[revPBE] L10 PtHg: a-axis length = 3.050 Å, unit-cell parameter c = 3.958 Å [experiment: a = 2.971, c = 3.825 Å (diffraction)]
[vdW-DF3-opt2] Tl2CdSnSe4 [I-42m]: a-axis length = 8.043 Å, unit-cell parameter c = 6.904 Å [experiment: a = 8.049, c = 6.857 Å (polycrystal, powder X-ray diffraction)]
[revPBE+D3] half-Heusler ZrCoSb: a-axis length = 5.999 Å [experiment: a = 6.068 Å (half-Heusler)]
[SCAN] TmPO4 [I41/amd]: a-axis length = 6.774 Å, unit-cell parameter c = 5.932 Å [experiment: a = 6.847, c = 5.994 Å (zircon)]
[BLYP] pyrite-type MnTe2 [Pa-3]: a-axis length = 7.078 Å [experiment: a = 6.95 Å (C2 (pyrite type), diffraction)]
[vdW-DF2] hexagonal phosphorus pentoxide [R3c, no. 161]: a-axis length = 10.200 Å, unit-cell parameter c = 13.712 Å [experiment: a = 10.29, c = 13.35 Å]
[r2SCAN meta-GGA] barite-type barium chromate: a-axis length = 9.149 Å, b-axis length = 5.535 Å, unit-cell parameter c = 7.360 Å [experiment: a = 9.117, b = 5.526, c = 7.335 Å (powder X-ray diffraction at ambient conditions, on the paper's own axes)]
[revPBE] Zr5Sn3 [P6_3/mcm, no. 193]: a-axis length = 8.580 Å, unit-cell parameter c = 5.834 Å [experiment: a = 8.46, c = 5.78 Å (D8_8 type, single crystal, X-ray diffraction)]
[PBE0] layered perovskite strontium pyroniobate [Cmc2_1, no. 36]: a-axis length = 3.942 Å, b-axis length = 27.013 Å, unit-cell parameter c = 5.726 Å [experiment: a = 3.933, b = 26.726, c = 5.683 Å (on the paper's own axes)]
[RPBE] HfB2O5 [P21/c]: a-axis length = 4.461 Å, b-axis length = 7.010 Å, unit-cell parameter c = 9.108 Å, angle between the a and c axes = 90.52 ° [experiment: a = 4.385, b = 6.906, c = 8.976 Å (X-ray diffraction, on the paper's own axes)]
[PBE+D3] K3Ta2AsS11 [Cc, no. 9]: a-axis length = 14.287 Å, b-axis length = 12.328 Å, unit-cell parameter c = 9.377 Å, angle between the a and c axes = 100.03 °
[optB86b-vdW] RbBa2P5O15 [Pc]: a-axis length = 8.693 Å, b-axis length = 7.307 Å, unit-cell parameter c = 13.867 Å, angle between the a and c axes = 128.44 °